Calculated properties

| formula | symmetry | system | functional | volume [Å³ per atom] | expt. |
|---|---|---|---|---|---|
| pre-perovskite lead titanate | I4/m | +3.6% equibiaxial strain in (001) | SevenNet-l3i5 (machine-learned potential) | 16.2 | unstrained PbTiO3 (I4/m): volume 14.65 Å³/atom (293 K, diffraction) |
| CaMg2As2 | P-3m1 | +0.8% biaxial strain in the (0001) plane | PBE+D4 | 23.7 | unstrained CaMg2As2 (P-3m1): volume 23.26 Å³/atom (diffraction) |
| Al1 Ga5 Sb6 | P3m1 | under an applied pressure of 1.5 GPa | PBE | 29.1 | - |
| WS2 (tungsten disulfide) | P63/mmc | - | MACE-MPA-0+D3(BJ) (machine-learned potential) | 17.9 | volume 17.68 Å³/atom (diffraction) |
| Hf1 O6 Pb2 Sn1 | P4/mmm | - | PBEsol | 13.7 | - |
| willemite-II silicon nitride | I-43d | +1% equibiaxial strain in (001) | PET-OMat-S+D3(BJ) (machine-learned potential) | 9.7 | unstrained Si3N4 (P63/m): volume 10.42 Å³/atom (diffraction) |
| Li4CuCoO4 | P2/m | -0.5% biaxial strain in the (001) plane | MACE-MPA-0 (machine-learned potential) | 9.7 | - |
| Al2 Ga1 In4 P7 | R3m | -2% uniaxial strain parallel to [0001] | MACE-MPA-0+D3(BJ) (machine-learned potential) | 23.2 | - |
| Be2 Hg1 S2 Se1 | Imm2 | - | PW91 | 18.7 | - |
| Co7 Mo4 Ti2 | R3m | - | MACE-MPA-0 (machine-learned potential) | 12.7 | - |
| In1 Na1 Te2 | I4/mcm | - | MACE-MPA-0 (machine-learned potential) | 32.4 | volume 31.53 Å³/atom (diffraction) |
| C1 N1 Ti1 V1 | P4/mmm | +3% uniaxial strain parallel to [001] | CHGNet 0.3.0 (machine-learned potential) | 9.6 | - |
| Nb1 Se5 Ta1 | Cmcm | - | PET-OMat-S (machine-learned potential) | 40.6 | - |
| Zn2ScAl3O8 | R-3m | +1.6% biaxial strain in the (0001) plane | CHGNet 0.3.0 (machine-learned potential) | 10.6 | - |
| Ge2 Pd2 Sr1 | I4/mmm | under an applied pressure of 8 GPa | PBE | 19.0 | - |
| Ge3 Ni1 Ru5 Si3 | Imm2 | - | PET-OMAD-S (machine-learned potential) | 12.7 | - |